wurtzite MgSe (P63mc) | DFT (PBEsol) | volume 26 Å³/atom
CuAuAgIn (P21/m), 2 + 2 superlattice | PET-OMAD-S (machine-learned potential) | volume 16 Å³/atom
TiGeO₄ (P2₁), superlattice with 2/2 periodicity | r2SCAN meta-GGA | volume 18 Å³/atom
HfZrTi₂Ge₈ (Pmm2), superlattice with 2/2 periodicity | DFT (PBEsol) | volume 17 Å³/atom
Ca₂PdIrIn (Pmmn), superlattice with 2/2 periodicity | r2SCAN meta-GGA | volume 23 Å³/atom
BaSr₂CaIr₄ (Pm), superlattice with 2/2 periodicity | r2SCAN meta-GGA | volume 28 Å³/atom
Ta₃W₃Au₂ (R3̄), superlattice with 2/2 periodicity | PET-OMAD-S (machine-learned potential) | volume 17 Å³/atom
Hf₂Zr₂C (P4mm), superlattice with 2/2 periodicity | r2SCAN meta-GGA | volume 19 Å³/atom
V₄Mo₂MnFe (Pmm2) | DFT (PBEsol) | volume 13 Å³/atom
SrY₂Se₂S₂ (P2/m), superlattice with 1/1 periodicity | PET-MAD-S 1.6+D3(BJ) (machine-learned potential) | volume 28 Å³/atom
Mo₄C₃ (R3̄m) | r2SCAN meta-GGA | volume 11 Å³/atom
CrMoB₃ (Amm2), superlattice with 1/1 periodicity | DFT (PBEsol) | volume 9 Å³/atom
Sc₄Os₃Ru₃Co₂ (R3̄m), superlattice with 1/1 periodicity | MACE-MPA-0 (machine-learned potential) | volume 16 Å³/atom
Pd₂AgHg (P4/mmm) | r2SCAN meta-GGA | volume 17 Å³/atom
Rb₂KCu₃AsP (R3m) | DFT (PBEsol) | volume 25 Å³/atom
ZnInAsS (R3m) | r2SCAN meta-GGA | volume 24 Å³/atom
gallium orthophosphate (GaPO₄) (I4̄) | SevenNet-l3i5+D3(BJ) (machine-learned potential) | volume 15 Å³/atom; vs experiment: GaPO4 (P3121): volume = 12.60 Å³/atom (173 K, diffraction)
Al₂NbVO₈ (F4̄3m), superlattice with 1/1 periodicity | r2SCAN meta-GGA | volume 12 Å³/atom
NaAgCdSeS (P3m1), superlattice with 1/1 periodicity | DFT (PBEsol) | volume 22 Å³/atom
Mo₂Pd₃Au₃ (Pmmm), superlattice with 1/1 periodicity | DFT (PBEsol) | volume 15 Å³/atom
GdLuCu₂Si₂ (P3̄m1), superlattice with 1/1 periodicity | SOGGA | volume 17 Å³/atom
TiV₂Mo (Immm) | DFT (PBEsol) | volume 14 Å³/atom
Ba₂MgZnN (P4/mmm) | HSE12 | volume 28 Å³/atom
V6MoFe (Pm-3) | DFT (PBEsol) | volume 13 Å³/atom
MgCdTe₂ (P6̄m2), superlattice with 4/4 periodicity | DFT-LDA | volume 26 Å³/atom
BaSrNi₂Zn₂Ge₄ (C222) | HSE06 hybrid DFT | volume 19 Å³/atom
ZrCuSiP (P4/nmm) | DFT (PBEsol) | volume 15 Å³/atom
LaCuHg₂ (Cmcm) | PET-MAD-S 1.6 (machine-learned potential) | volume 23 Å³/atom
HfIrSi (Pnma) | r2SCAN meta-GGA | volume 16 Å³/atom
W₂RhAg (P4/mmm) | PET-MAD-S 1.6 (machine-learned potential) | volume 15 Å³/atom
Sc2GeS (R-3m) | DFT (PBEsol) | volume 19 Å³/atom
Cu₂Ni₂InSb (Imm2), superlattice with 1/1 periodicity | vdW-DF-cx | volume 15 Å³/atom